{"compound": "Ca4Pt", "space_group": "Cmce, No. 64", "method": "r2SCAN+rVV10", "interband ε2 (3 eV)": 2.1, "interband ε2 (5 eV)": 2.9}
{"compound": "Sr4HgSn2", "space_group": "R-3m", "method": "r2SCAN shifted to the HSE06 gap+SOC", "refractive index at long wavelengths": 4.32, "electronic permittivity": 18.7, "refractive index at 589 nm": 3.24, "birefringence at long wavelengths": 0.110, "birefringence at 589 nm": 0.066, "onset of direct absorption at 1 per μm [eV]": 0.80}
{"compound": "La4IrTe2Se", "space_group": "P2/m", "method": "r2SCAN+rVV10", "states at the Fermi level [per eV per atom]": 0.73}
{"compound": "Zr3SnP", "space_group": "Cmcm, No. 63", "method": "r2SCAN", "absorption of a small sphere in water (400 to 700 nm) [μm²/μm³]": 15, "absorption of a small sphere in water (700 to 1350 nm) [μm²/μm³]": 5.5}
{"compound": "Mg6Ga12Sn", "space_group": "R-3", "method": "r2SCAN", "field gradient Vzz (Mg) [×10²¹ V/m²]": -0.47, "field gradient's asymmetry (Mg)": 0.96, "quadrupole coupling size (Mg) [MHz]": 2.24, "highest NQR line (Mg) [MHz]": 0.597, "field gradient Vzz (Sn) [×10²¹ V/m²]": -2.72, "field gradient's asymmetry (Sn)": 0.00}
{"compound": "Bi2Fe4O9", "space_group": "Pbam, No. 55", "method": "r2SCAN+U", "gap slope with pressure [meV/GPa]": -10.5, "computed gap slope with log volume [eV]": 0.91, "computed least direct gap slope with log volume [eV]": 0.78, "log moment slope with log volume": 0.06, "hydrostatic bulk modulus [GPa]": 87.0, "experiment": "bulk modulus = 74 GPa (X-ray diffraction in a diamond anvil cell)"}
{"compound": "Mn3O4F2", "space_group": "P21/c, No. 14", "method": "r2SCAN+U", "nearest neighbours (Mn–O) [Å]": 1.84, "nearest neighbours (Mn–F) [Å]": 1.96}
{"compound": "Y2ZnGa", "space_group": "P4/mmm, No. 123", "method": "r2SCAN", "electrons per atom (filled shells, Y 4d)": 2.3, "band centre from the Fermi level (filled shells, Y 4d) [eV]": -1.86, "electrons per atom (filled shells, Zn 3d)": 9.9, "band centre from the Fermi level (filled shells, Zn 3d) [eV]": -7.23, "electrons per atom (filled shells, Ga 4s)": 1.2, "band centre from the Fermi level (filled shells, Ga 4s) [eV]": -6.32}